Calculations on ZnY2Se4 (I-42m, no. 121) with LDA yield a hole effective mass (harmonic mean over directions) of 0.930 m₀.
Calculations on 3R-MoSSe (R3m, no. 160) ((0001) biaxial strain, ε = -2%) with PBE+D3(BJ) (remark: without LO-TO splitting) yield an ω_max(Γ) of 442 cm^-1. In experiments on MoSSe (Janus 2H-type monolayer, P3m1), the highest zone-centre phonon is 441 cm⁻¹ (monolayer, 298 K, Raman).
Calculations on Sn2GeSi (R3m, no. 160) with PBEsol yield a lowest zone-center optical phonon frequency (negative if imaginary) of 45.57 cm^-1.
Calculations on ScTe (P63/mmc, no. 194) with PET-OMat-S (machine-learned potential) yield a volume per atom of 25.6 Å³/atom. As measured, it has a volume of 24.71 Å³/atom (293 K, diffraction).
Calculations on monoclinic ZrO2 (P21/c, no. 14) with SevenNet-0 (machine-learned potential) yield a lowest zone-center optical phonon frequency (negative if imaginary) of 105.7 cm^-1.
Calculations on K3NbO8 (I-42m, no. 121) (constrained to the Rb3NbO8 lattice) with vdW-DF-cx (remark: doubtful) yield a hole effective mass (harmonic mean over directions) of 4.553 m₀.
With SevenNet-0 (machine-learned potential), we obtain for Ge2Bi2Te5 (Cm, no. 8) (remark: without LO-TO splitting) an ω_max(Γ) of 139 cm^-1.
With PBE, we obtain for IrNi3Si4 (Pm, no. 6) an E_f of -0.54 eV atom⁻¹.
With PET-OMat-S (machine-learned potential), we obtain for Cd7Pb (P4/mmm) a Hill shear modulus of 3.72 GPa, a modulus of elasticity (Hill average) of 10.78 GPa, an elastic tensor component C11 of 46.10 GPa, an elastic tensor component C12 of 31.32 GPa, an elastic tensor component C13 of 31.90 GPa and an elastic tensor component C33 of 42.29 GPa.
Calculations on HfGeSi2O8 (Pm, no. 6) with r²SCAN+D3(BJ)-ATM yield a me* of 0.66 m₀.
Calculations on Pb5SnSe6 (P2/m) (+1.6% biaxial strain in the (010) plane) with HSE06 yield a calculated bandgap of 0.40 eV.
Calculations on Hf2ZrTiO8 (I-42m, no. 121) (uniaxial strain ε = +1% along [110]) with r2SCAN yield a cell length a of 5.007 Å, a unit-cell parameter c of 10.42 Å, a D_calc of 7.940 g cm⁻³, a mean NN distance of 1.970 Å, a shortest Ti nearest-neighbour distance of 1.847 Å and a longest Ti bond length in the first coordination shell of 1.868 Å.
With revPBE, we obtain for w-BN (P63mc, no. 186) ((10-10) biaxial strain, ε = +0.8%) a volume per atom of 6.1 Å³/atom. In the lab, unstrained BN (F-43m) shows a volume of 5.91 Å³/atom (diffraction).
Calculations on W3Mo5N8 (P3m1, no. 156) (uniaxial strain ε = +2.4% along [0001]) with PBEsol yield an electronic density of states near the Fermi level (within about 0.4 eV) of 0.394 states/eV per atom, an E_strained − E_unstrained of 11.65 meV/atom and a uniaxial stress σ (positive in tension) of 15.93 GPa.
Calculations on Fe2Co5 (I4/mmm, no. 139) with r2SCAN yield a total magnetic moment per atom of 2.07 μ_B/atom.
Calculations on Mg2SiO4 (Fd-3m, no. 227) ([001], [110] shear strain component = +3.6%) with r²SCAN+D4 (remark: without LO-TO splitting) yield an ω_max(Γ) of 845 cm^-1. As measured, unstrained Mg2SiO4 (spinel, Fd-3m) has a highest zone-centre phonon of 837 cm⁻¹ (powder, micro-Raman).
With PW91, we obtain for LaNi2 (Fd-3m) (on the lattice of HfNi2) an electronic density of states near the Fermi level (within about 0.2 eV) of 0.606 states/eV per atom and a maximum spin magnetic moment on a single atom of 0.000 μB.
Calculations on CsIF2 (R-3m) with SevenNet-0 (machine-learned potential) yield an elastic tensor component C11 of 12.88 GPa, an elastic tensor component C12 of 8.02 GPa, an elastic tensor component C13 of 6.01 GPa, an elastic tensor component C33 of 43.70 GPa and an elastic tensor component C44 of -0.68 GPa.
Calculations on C11b Hf2Cu with PBEsol yield a volume per atom of 18.0 Å³/atom. In the lab, Hf2Cu (I4/mmm) shows a volume of 18.64 Å³/atom (diffraction).
With PBEsol, we obtain for ZrHfO4 (P-4m2, no. 115) a Hill shear modulus of 70.04 GPa, a modulus of elasticity (Hill average) of 187.7 GPa, an elastic tensor component C11 of 379.3 GPa, an elastic tensor component C12 of 232.1 GPa and an elastic tensor component C13 of 68.97 GPa.
With PBEsol, we obtain for Pb2SbNbO6 (Amm2) a lowest zone-center optical phonon frequency (negative if imaginary) of -234.9 cm^-1.
With PBEsol, we obtain for ScGa2Y3N6 (Cm) (on the lattice of ScGa2In3N6) a lowest zone-center optical phonon frequency (negative if imaginary) of 66.25 cm^-1 and a direction-averaged optical dielectric constant of 6.719.
With PBE+D3(BJ), we obtain for Ga2Sb2S3Te3 (Cm, no. 8) a D_calc of 5.223 g cm⁻³, a mean NN distance of 2.475 Å, a cell length a of 21.10 Å, a b lattice parameter of 3.985 Å, a unit-cell parameter c of 6.524 Å and a β (conventional cell) of 92.64 degrees.
Calculations on CuCoAl2 (I4/mmm, no. 139) with PBE yield an electronic density of states near the Fermi level (within about 0.2 eV) of 0.500 states/eV per atom.
Calculations on Mg2CdZn5O8 (R3m, no. 160) (+1.5% equibiaxial strain in (0001), other strain components zero) with PBE yield a mean NN distance of 2.017 Å, a shortest Mg nearest-neighbour distance of 2.002 Å and a longest Mg bond length in the first coordination shell of 2.038 Å.
Calculations on Ba2OTe (R-3m, no. 166) ((11-20) biaxial strain, ε = +1.5%) with SevenNet-0 (machine-learned potential) yield an E_strained − E_unstrained of -0.103 meV/atom and an average in-plane stress (tensile positive) of -0.008 GPa.
With GFN1-xTB (tight binding), we obtain for B2NP (P-6m2, no. 187) (remark: doubtful: it relaxed to a cell whose proportions differ from the given one's by over 8%) a lowest zone-center optical phonon frequency (negative if imaginary) of -473.7 cm^-1.
Calculations on zinc-blende CdSe (F-43m) (+1.5% shear strain between [001] and [110]) with Stillinger-Weber (force field) yield an E_strained − E_unstrained of 0.697 meV/atom and a shearing stress (τ) of 0.536 GPa.
Calculations on NiAs-type AlP (P63/mmc, no. 194) ((0001) biaxial strain, ε = -0.5%) with r2SCAN (remark: without LO-TO splitting) yield an ω_max(Γ) of 452 cm^-1.
Calculations on Al2SeS (P-6m2, no. 187) (P-6m2 configuration, 0% heteroatomic pairs) with PBE+D3(BJ) yield a D_calc of 2.983 g cm⁻³, a mean NN distance of 2.382 Å, a cell length a of 3.638 Å and a unit-cell parameter c of 32.05 Å.
Calculations on NbMo (Pm-3m) with revTPSS yield a volume per atom of 16.5 Å³/atom.
Calculations on a sheet of ScVTe10 (+1.6% biaxial strain in its plane) with PBEsol yield an electronic density of states near the Fermi level (within about 0.2 eV) of 0.384 states/eV per atom, an electron spin polarization in an energy window around EF of 35.85 % and a maximum spin magnetic moment on a single atom of 1.086 μB.